Calculated properties

When ZnMg₄O₅ (I4/m, No. 87) (biaxial ε∥ = +1.5%, (100) plane) is calculated with DFT-r2SCAN, the volume is 9.5 Å³ per atom.
We ran DFT-r2SCAN on Pb₃SnSTeSe₂ (Pmm2, No. 25) and found that its longest distance from Se to its first shell of neighbours is 3.334 Å.
We ran DFT-PBEsol on YCrF6 (Fm-3m) (on the lattice of YTiF6) (remark: without LO-TO splitting) and found that its top optical phonon is 591 cm⁻¹.
We ran rMS-RPBEl on MnBa₂O₃ (Immm, No. 71) (at the lattice parameters of Sr₂MnO₃) and found that its theoretical band gap is 0.00 eV.
We ran r2SCAN+SOC on AlAu₂Mg (Cm, No. 8) and found that its theoretical band gap is 0.00 eV.
When AuGeAs₂ (C2/m, No. 12) (biaxial ε∥ = +0.75%, (010) plane) is calculated with optB88-vdW, the density of states within about 0.2 eV of the Fermi level is 0.373 states/eV per atom and the mean Fermi velocity is 8.505 10⁵ m/s.
When alpha-zinc pyrovanadate (C2/c, No. 15) (ε_[001] = -0.5%, uniaxial) is calculated with DFT-PBEsol (remark: without LO-TO splitting), the top optical phonon is 965 cm⁻¹.
When Ti2RuZn (P4/mmm) is calculated with DFT-HSE06, the density of states within about 0.2 eV of the Fermi level is 0.247 states/eV per atom, the mean Fermi velocity is 3.489 10⁵ m/s, the shear modulus (Hill average) is 93.85 GPa, the Young's modulus (Hill average) is 238.1 GPa, the elastic constant C11 is 326.2 GPa and the elastic constant C12 is 102.5 GPa.
We ran DFT-PBEsol on Pt₃Mo (I4/mmm, No. 139) and found that its energy of formation is -0.30 eV per atom.
When B8 aluminium arsenide is calculated with DFT-PBEsol, the volume is 18.0 Å³ per atom. In the lab, AlAs (F-43m) shows a volume of 22.67 Å³/atom (diffraction).
We ran DFT-HSE06 on Os3As2 (P-3m1) (remark: without LO-TO splitting) and found that its top optical phonon is 289 cm⁻¹.
We ran DFT-r2SCAN on Al₃Rh₂Ru (P4/mmm, No. 123) (at the lattice parameters of RuCo₂Al₃) and found that its resistivity from phonons at 300 K (in the basal plane) is 4.200 μΩ cm, its resistivity from phonons at 300 K (along c) is 3.542 μΩ cm, its electron-phonon coupling constant λ is 0.148 and its electrons' mean free path at 300 K is 46.17 nm.
When MgCdHg2Te4 (P-42m) is calculated with HISS, the theoretical band gap is 1.37 eV.
We ran rMS-RPBEl on TaTiBa₂O₆ (Fm3̄m, No. 225) and found that its energy of formation is -2.89 eV per atom.
We ran DFT-PBEsol on zinc aluminum selenide (P4̄2m, No. 111) and found that its static permittivity is 9.4.
When Zr₃NbC₄ (Pmmm, No. 47) is calculated with SCAN, the theoretical band gap is 0.00 eV.
When Cd₃Mg₂SSe₄ (R3m, No. 160) is calculated with PET-MAD-S 1.6 (machine-learned potential), the bulk modulus is 50 GPa.
When Be₄CsP₃ (P4/mmm, No. 123) (ε = +2% along [100], all other strain components zero) is calculated with LAK, the energy relative to the unstrained cell is 3.377 meV/atom and the uniaxial stress, positive in tension is 3.099 GPa.
When ZnMgSi₂Sb₃P (P1, No. 1) (ε_[001] = -1.6%, uniaxial) is calculated with DFT-r2SCAN, the lowest optical phonon at the zone centre (negative if imaginary) is 61.91 cm⁻¹.
When CrCoN₂ (P6₃mc, No. 186) is calculated with RPA@PBEsol (remark: doubtful: it includes the strain energy of another functional's geometry), the energy of formation is 0.01 eV per atom.
When Cd₂Cs₂SSe₂ (C2/m, No. 12) (biaxial ε∥ = +1%, (100) plane) is calculated with DFT-PBEsol (remark: without LO-TO splitting), the top optical phonon is 333 cm⁻¹.
We ran DFT-r2SCAN on SrAu₂GeSn (Imm2, No. 44) and found that its density is 9.685 g/cm³, its mean distance to the nearest neighbour is 2.763 Å, its lattice constant a is 4.322 Å, its lattice constant b is 4.499 Å, its lattice constant c is 11.87 Å and its mean distance from the Ge site to its 5 nearest neighbours is 2.680 Å.
When Ni₂LaGe₂ (I4/mmm, No. 139) is calculated with DFT-PBEsol, the volume is 16.9 Å³ per atom.
We ran DFT-HSE06 on NbTa₂Hf₃C₆ (P3̄m1, No. 164) (at the lattice parameters of Ti₃Ta₂NbC₆) and found that its theoretical band gap is 0.00 eV.
When chalcopyrite CdSnP2 (I-42d) (+1.5% shear strain between [110] and [001]) is calculated with MACE-MPA-0 (machine-learned potential), the energy relative to the unstrained cell is 0.506 meV/atom and the shear stress is 0.412 GPa.
We ran DFT-r2SCAN on La₃P₂Se (Immm, No. 71) and found that its density of states within about 0.2 eV of the Fermi level is 0.298 states/eV per atom.
We ran DFT-PBEsol on K2AsBr5 (C2) and found that its energy of formation is -1.20 eV per atom.
When SnSc₂Sb (R3̄m, No. 166) is calculated with DFT (LDA), the lowest optical phonon at the zone centre (negative if imaginary) is 112.5 cm⁻¹.
When Na₃IF₂ (P3̄m1, No. 164) is calculated with DFT-r2SCAN, the energy of formation is -2.29 eV per atom.
When L12 PtFe₃ (Pm3̄m, No. 221) is calculated with MACE-MPA-0 (machine-learned potential) (remark: without LO-TO splitting), the top optical phonon is 211 cm⁻¹.
We ran PET-OMat-S (machine-learned potential) on Ni₂CdCa₂ (Immm, No. 71) and found that its lowest optical phonon at the zone centre (negative if imaginary) is 99.12 cm⁻¹.
We ran DFT-r2SCAN on InZr₂N (R3m, No. 160) (remark: without LO-TO splitting) and found that its top optical phonon is 499 cm⁻¹.